First-principles data

## TiZnGa (P-6m2)
r2SCAN results
phonon-limited resistivity at 300 K: 32.6 μΩ cm

## Ti₂PtCuIn₂ (P-6m2, no. 187)
r2SCAN results
resistivity from phonons at 300 K (in the basal plane): 89.02 μΩ cm
resistivity from phonons at 300 K (along c): 21.69 μΩ cm
electron-phonon coupling constant λ: 0.599
electrons' mean free path at 300 K: 2.624 nm

## CoRh₂Ni (I-4m2, no. 119)
r2SCAN results
magnetic moment: 1.22 μB per atom

## TaRu₅ (P4/mmm, no. 123)
HSE06 results
formation energy: 0.06 eV per atom

## LiIrSSe (R3m, no. 160)
HSE06 results
density: 6.160 g/cm³
mean distance to the nearest neighbour: 2.338 Å
lattice constant a: 3.702 Å
lattice constant c: 21.14 Å
mean distance from the Li site to its first shell of neighbours: 2.260 Å

## PbCd3S2Te2 (P3m1)
r2SCAN results
theoretical band gap: 0.71 eV

## VWS₃Se (P3m1, no. 156), using the TaWS₃Se cell parameters
r2SCAN+D3(BJ) results
theoretical band gap: 0.00 eV

## FePbF₆ (R-3, no. 148)
PET-OMat-S (machine-learned potential) results
shear modulus (Hill average): 14.91 GPa
Young's modulus (Hill average): 31.69 GPa
elastic constant C11: 32.82 GPa
elastic constant C12: -13.44 GPa
elastic constant C13: 12.84 GPa
elastic constant C33: 43.28 GPa

## FeGe₃Se₂Te₂ (Cm, no. 8)
HSE06 results
remark: not the ground state; doubtful: it relaxed to a cell whose proportions differ from the given one's by over 8%
magnetic moment: 0.50 μB per atom

## CaCuO2 (P4/mmm), +0.75% uniaxial strain along [110]
WC results
density of states within about 0.2 eV of the Fermi level: 0.178 states/eV per atom
mean Fermi velocity: 6.631 10⁵ m/s

## BaZn₃Al (I4mm, no. 107)
r2SCAN results
density: 5.343 g/cm³
mean distance to the nearest neighbour: 2.806 Å
lattice constant a: 4.585 Å
lattice constant c: 10.66 Å
mean distance from the Ba site to its 16 nearest neighbours: 3.515 Å

## LaYCN₂O₂ (P3m1, no. 156)
LDA results
shear modulus (Hill average): 21.63 GPa
Young's modulus (Hill average): 61.36 GPa
elastic constant C11: 180.8 GPa
elastic constant C12: 96.27 GPa
elastic constant C13: 90.33 GPa

## W (Pm-3n), +0.75% biaxial strain in the (001) plane
GFN1-xTB (tight binding) results
lowest optical phonon at the zone centre (negative if imaginary): 38.81 cm⁻¹

## Na₂Mg₂SbP (P4/nmm, no. 129), 2:2 superlattice
r2SCAN results
hole mass (harmonic mean over directions): 0.462 m_e

## La₄P₃Se (I4/mmm, no. 139), using the Y₄P₃Se cell parameters
r2SCAN results
density of states within about 0.2 eV of the Fermi level: 0.223 states/eV per atom

## Sr₂Ni₃ (Immm, no. 71)
PBEsol+DMFT results
largest lasting moment of a d shell in the paramagnet: 0.129 μB
largest instantaneous moment of a d shell: 0.943 μB
mass enhancement of the quasiparticles: 1.521

## BaSrCu₂As₂ (P-3m1, no. 164)
r2SCAN+SOC results
density of states within about 0.2 eV of the Fermi level: 0.097 states/eV per atom

## InGa₅As₆ (P31m, no. 157)
PBEsol results
longitudinal speed of sound in a polycrystal: 4.689 km/s
transverse speed of sound in a polycrystal: 2.686 km/s
elastic Debye temperature: 310.3 K

## Fe₂AlGa₃ (C2, no. 5)
r2SCAN results
remark: doubtful: the cell and its end members may not have kept one structure
energy of mixing from FeAl2 and FeGa2 in the Fddd structure: -20.69 meV/atom

## Li₂LaYTe₄ (P2/m, no. 10)
mBJ results
hole mass (harmonic mean over directions): 0.702 m_e

## GeSi₃ (P-4m2, no. 115)
PET-OMAD-S (machine-learned potential) results
mean lattice thermal conductivity at 300 K: 65.34 W/(m K)
lattice thermal conductivity across the c axis at 300 K: 68.42 W/(m K)
lattice thermal conductivity along the c axis at 300 K: 59.20 W/(m K)
mean lattice thermal conductivity at 300 K with a single isotope of each element: 71.98 W/(m K)
experiment: Si0.75Ge0.25 (alloy, amorphous): thermal conductivity 0.76 W/(m K) (298 K, cross-plane, sputtered film), thermal conductivity 0.76 W/(m K) (film, differential 3-omega), thermal conductivity 0.76 W/(m K) (298 K, sputtered film, out-of-plane)

## Ba₄SnGeSeS₇ (P1, no. 1)
vdW-DF3-opt1 results
formation energy: -1.58 eV per atom

## Zr2VGaN (Cmc21)
PET-OMat-S (machine-learned potential) results
formation energy: -0.90 eV per atom

## SnSTe (C2/m), -0.8% biaxial strain in the (100) plane
rVV10 results
lowest optical phonon at the zone centre (negative if imaginary): 50.32 cm⁻¹

## L12 MnNi3 (Pm-3m), +1.6% biaxial strain in the (001) plane, other dimensions held
HSE06 results
remark: without LO-TO splitting
highest zone-center phonon: 275 cm⁻¹

## In₄N₃As (P3m1, no. 156)
r2SCAN results
volume: 18.3 Å³ per atom

## Nb₃In (Cmmm, no. 65)
PET-OMat-S (machine-learned potential) results
volume: 19.3 Å³ per atom
experiment: Nb3In (Pm-3n): volume 18.64 Å³/atom (diffraction)

## InGaPSb (P3m1), -3% biaxial strain in the (0001) plane
PET-OMat-S (machine-learned potential) results
energy relative to the unstrained cell: 11.19 meV/atom
mean in-plane stress, positive in tension: -2.135 GPa

## Pb3Sn2Se2Te3 (R3m)
MACE-MPA-0 (machine-learned potential) results
shear modulus (Hill average): 17.25 GPa
Young's modulus (Hill average): 44.54 GPa
elastic constant C11: 60.97 GPa
elastic constant C12: 22.68 GPa
elastic constant C13: 26.52 GPa
elastic constant C33: 47.90 GPa

## Fe₂PtPd (P4/mmm, no. 123), under biaxial strain of +0.8% in the (001) plane
PBEsol results
magnetic moment: 1.64 μB per atom

## Zn₂SiO₄-III (Pnma, no. 62), [001]–[010] shear strain: +4.5%
PBEsol results
remark: without LO-TO splitting
highest zone-center phonon: 998 cm⁻¹

## KHS (I4/m, no. 87)
SCAN0 results
theoretical band gap: 5.53 eV